DFT results

PET-OMAD-S (machine-learned potential) predicts that Mg2Ge in P4/nmm has a lowest optical phonon at the zone centre (negative if imaginary) of 96.21 cm⁻¹.
r2SCAN meta-GGA gives RuCoNiAl3 in P3m1 an energy of formation of -0.66 eV per atom.
DFT (PBEsol) predicts that In3Ga5P8 in P3m1 has a volume of 22.0 Å³ per atom.
optB88-vdW predicts that HfNb2N in P4/nmm has a density of states within about 0.2 eV of the Fermi level of 0.835 states/eV per atom.
r2SCAN meta-GGA gives NbNi4Ga in C2/m ((010) in-plane biaxial strain of +1%) a lattice constant a of 8.353 Å, a lattice constant b of 3.400 Å, a lattice constant c of 5.465 Å, a density of 8.991 g/cm³, a mean distance to the nearest neighbour of 2.526 Å and a shortest distance from Ni to its first shell of neighbours of 2.513 Å.
PBEsol+DMFT predicts that Mn2Al in Fmmm has a computed band gap of 0.00 eV.
MACE-MPA-0 (machine-learned potential) gives Pb3SnS2Se2 in R-3m an energy of formation of -0.52 eV per atom.
HSE06 hybrid DFT gives V2SiGe in P21 a volume of 13.4 Å³ per atom.
DFT (PBEsol) gives GeCu2O4 in C2/c a volume of 11.0 Å³ per atom.
DFT (PBEsol) gives Cs2HgPo2 in C2/m (uniaxial strain ε = +1% along [001]) a lattice constant a of 16.88 Å, a lattice constant b of 5.807 Å, a lattice constant c of 5.331 Å, a density of 5.729 g/cm³, a mean distance to the nearest neighbour of 3.207 Å and a shortest distance from Po to its first shell of neighbours of 2.716 Å.
SevenNet-l3i5 (machine-learned potential) gives Li5AlO4 in P2/m a lowest optical phonon at the zone centre (negative if imaginary) of 190.3 cm⁻¹.
DFT-LDA predicts that Ni4GeSi in P4mm has a density of states within about 0.2 eV of the Fermi level of 0.243 states/eV per atom.
WC gives Y2PtSi in Amm2 a volume of 21.7 Å³ per atom.
r2SCAN+rVV10 predicts that Al3Ni2 in Immm ((100) in-plane biaxial strain of -1%) has a density of states within about 0.2 eV of the Fermi level of 0.410 states/eV per atom, an energy relative to the unstrained cell of 2.081 meV/atom and a mean in-plane stress, positive in tension of -2.735 GPa.
DFT-LDA gives rhombohedral As (uniaxial strain ε = -1% along [11-20]) a volume of 20.3 Å³ per atom. Experimentally, unstrained As (R-3m) has a volume of 21.30 Å³/atom (4 K, diffraction).
HSE06 hybrid DFT predicts that Mg3HgTe4 in P-43m (uniaxial strain ∥ [001]: +3%, transverse dimensions constant) has a lowest optical phonon at the zone centre (negative if imaginary) of 37.67 cm⁻¹.